{"compound": "IrSn", "space_group": "R-3m, #166", "method": "optB88-vdW", "remark": "doubtful: it includes the strain energy of another functional's geometry", "formation energy [eV per atom]": 0.12}
{"compound": "W4Ru3Ir", "space_group": "Fmm2, #42", "method": "PET-OMat-S (machine-learned potential)", "formation energy [eV per atom]": -0.03}
{"compound": "ScSb", "space_group": "P63/mmc, #194", "system": "started as NiAs type", "method": "RPA@r2SCAN", "formation energy [eV per atom]": -1.07, "experimental value": "ScSb (Fm-3m): formation enthalpy -224 kJ/mol, or -1.161 eV/atom (298 K, direct synthesis calorimetry)"}
{"compound": "La2Zr2S7", "space_group": "Fd-3m", "method": "GGA-PBEsol", "formation energy [eV per atom]": -1.80}
{"compound": "YScO4", "space_group": "Cm, #8", "method": "GGA-PBEsol", "formation energy [eV per atom]": -3.04}
{"compound": "BaLiSeF", "space_group": "P4/nmm, #129", "method": "r²SCAN", "formation energy [eV per atom]": -2.76}
{"compound": "V6MoFe", "space_group": "Pm-3", "method": "r²SCAN", "formation energy [eV per atom]": 0.02}
{"compound": "ScHfPt4Si2", "space_group": "Amm2, #38", "method": "SevenNet-0 (machine-learned potential)", "formation energy [eV per atom]": -1.11}
{"compound": "BaScAlO4", "space_group": "Imma, #74", "method": "WC", "remark": "doubtful: it includes the strain energy of another functional's geometry", "formation energy [eV per atom]": -2.95}
{"compound": "Hf5C4O", "space_group": "Immm, #71", "method": "GGA-PBEsol", "formation energy [eV per atom]": -1.38}
{"compound": "Cs2TaCl4I2", "space_group": "I4/mmm", "method": "r²SCAN", "formation energy [eV per atom]": -1.71}
{"compound": "Tl2Al2SeS3", "space_group": "C2/m", "method": "r²SCAN", "remark": "doubtful: it includes the strain energy of another functional's geometry", "formation energy [eV per atom]": -0.96}
{"compound": "Ga6P2AsSb3", "space_group": "P3m1, #156", "method": "HSE06", "formation energy [eV per atom]": -0.30}
{"compound": "BaTiPb2O6", "space_group": "P4mm, #99", "method": "GGA-PBEsol", "formation energy [eV per atom]": -2.09}
{"compound": "Ba7Y3S2", "space_group": "Cmmm, #65", "method": "HSE06", "remark": "doubtful: it includes the strain energy of another functional's geometry", "formation energy [eV per atom]": -0.44}
{"compound": "CsNa2AsO4", "space_group": "I-42m", "method": "GGA-PBEsol", "formation energy [eV per atom]": -1.74}